Calculated properties

crystal & space group & functional & result & experimental value \\
\hline
monoclinic MnCr$_{2}$S$_{4}$ & No. 12 & DFT-HSE06 & computed least direct gap 1.90 eV & - \\
monoclinic Mg$_{2}$Ge$_{2}$As$_{3}$P & No. 5 & DFT-HSE06 & computed least direct gap 1.77 eV; computed band gap with spin-orbit coupling 1.72 eV; density 3.89 g/cm³; energy above competing phases 13 meV/atom & - \\
SrGeO3 & Pm-3m & r²SCANh & computed least direct gap 2.72 eV; computed band gap with spin-orbit coupling 1.98 eV; density 6.35 g/cm³; energy above competing phases 81 meV/atom & smallest direct gap = 3.5 eV (cubic perovskite), band gap = 2.7 eV (cubic perovskite); SrGeO3 (triclinic, P-1): density = 4.47 g/cm³ (direct density measurement) \\
chalcopyrite ZnSiP$_{2}$ & No. 122 & DFT-HSE06 & computed least direct gap 2.00 eV; density 3.38 g/cm³; energy above competing phases -146 meV/atom & smallest direct gap = 3.03 eV (80 K, thermoreflection), density = 3.39 g/cm³ (X-ray) \\
monoclinic HfSnO$_{4}$ & No. 13 & DFT-HSE06 & computed least direct gap 5.32 eV & - \\
monoclinic Rb$_{2}$WO$_{4}$ & No. 12 & DFT-HSE06 & computed least direct gap 6.31 eV; computed band gap with spin-orbit coupling 6.17 eV & - \\
Cu2InGaTe4 & I-4 & DFT-HSE06 & computed least direct gap 1.21 eV; density 5.86 g/cm³; energy above competing phases 4 meV/atom & Cu2InGaTe4 (alloy, I-42d): band gap = 1.27 eV (film, optical absorption) \\
grattarolaite (Fe3O3(PO4)) & R3m & DFT-HSE06 & computed least direct gap 3.85 eV & - \\